DFT results

compound  symmetry  case  theory  remark  result  observed
Lu2AsTe  R-3m  -  G0W0@r2SCAN  -  inelastic lifetime τ of 2 eV electrons in the G0W0 approximation 6.5 fs; single-shot GW inelastic MFP of excited electrons at 2 eV 2.8 nm; single-shot GW inelastic MFP of excited electrons at 5 eV 0.8 nm; G0W0 quasiparticle lifetime of holes 2 eV below the Fermi level 21.9 fs; G0W0 hole inelastic mean free path at 2 eV 12.3 nm  -
Al3Fe7  C2/m  -  r2SCAN meta-GGA  -  density ρ 6.38 g/cm3; decomposition energy ΔEd (compound minus competing phases) 35 meV/atom; cohesive energy 4.52 eV/atom; Fermi-level density of states 0.41 per eV per atom  -
Cu2CdSiTeSe3  Cm  -  HSE06 hybrid DFT  -  magnetization M 0.00 μB per atom  -
FeSrTeO6  C2  -  derived from displacements and Berry phases for the dielectric response (r2SCAN)  -  wavenumber of the lowest infrared-active vibration 123 1/cm  -
TiScSb  P4/nmm  -  r2SCAN+rVV10  -  calculated Eg 0.00 eV  -
Ni2SbTe  P-6m2  -  the Boltzmann equation for a metal (r2SCAN, scaled by Ziman's formula, with PBEsol's spin-orbit correction)  -  Ziman resistivity ρe-ph at T = 77 K (r²SCAN plus SOC correction, if any) 2.76 uOhm cm  -
V2Cu2CaO8  P-1  -  r2SCAN+U  the magnetic order is undecided  maximum atomic magnetic moment μ_max 0.73 Bohr magnetons; magnetisation μ0M 0.00 T; FM stabilisation energy against the most favourable competing order -2 meV per magnetic atom  -
Bi3Ba4O10  I4/mmm  (001) surface plane  r2SCAN meta-GGA  -  surface energy per unit area 0.69 J m⁻²  -
InSrBaSbO6  F-43m  (311) surface plane  r2SCAN meta-GGA  may be polar  surface energy per unit area 1.35 J m⁻²  -
CaIn2O4 (calcium indium oxide)  Fd-3m  -  r2SCAN meta-GGA  -  formation energy from the elements -2.25 eV/atom  -
beta-gallium monosulfide  P63/mmc  -  HSE06 hybrid DFT  -  calculated minimum direct band gap 2.56 eV  smallest direct gap = 2.92 eV (modulated reflectance at room temperature)
Sc2CSb  P63/mmc  -  r2SCAN meta-GGA  -  volume 18.0 Å³ per atom  -
Ti3HfC4  Pm-3m  -  r2SCAN meta-GGA  -  ωp,mid/ωp,max (principal values) 1; solar absorptivity of a planar surface 49 %; visible light transmittance of a film 200 nm thick 0.00 %; −Re(ε)/Im(ε) at a wavelength of 555 nm 0.00; 555 nm reflectivity 47 %; polarised reflectance contrast ΔR at 555 nm 0 points  -
CdAlBiTe  R3m  -  r2SCAN+rVV10  -  magnetization M 0.00 μB per atom  -
Er2S3O12  Pbcn  -  HSE06 hybrid DFT  4f levels left out  calculated Eg 7.79 eV  -
Cu4Mo5O17  P-1  -  HSE06 hybrid DFT  -  formation energy from the elements -1.54 eV/atom  -
Li4V3OF11  P1  -  r2SCAN+U  -  K0 67 GPa  -
TiCu3CsSe4  P21/m  -  r2SCAN+rVV10  -  volume 24.0 Å³ per atom  -
BaSrCeZrO6  P-1  -  r2SCAN meta-GGA  -  maximum directional lattice thermal conductivity at 300 K from the Boltzmann transport equation with r2SCAN 1.73 W/mK  -
Lu3Fe7Co2  R-3m  (10-14) surface  r2SCAN meta-GGA  -  surface energy per unit area 2.09 J m⁻²  -
As2Te2S  R-3m  -  HSE06 hybrid DFT  -  calculated minimum direct band gap 1.09 eV  -
AcNi2Si2  C2/c  -  r2SCAN meta-GGA  -  volume 17.4 Å³ per atom  -
wurtzite BeO  P63mc  -  HSE06 hybrid DFT  -  calculated Eg 9.52 eV  band gap = 10.6 eV (wurtzite)
BaMn2P2  I4/mmm  -  r2SCAN meta-GGA  -  shear modulus G 36 GPa; tensile modulus 89 GPa  -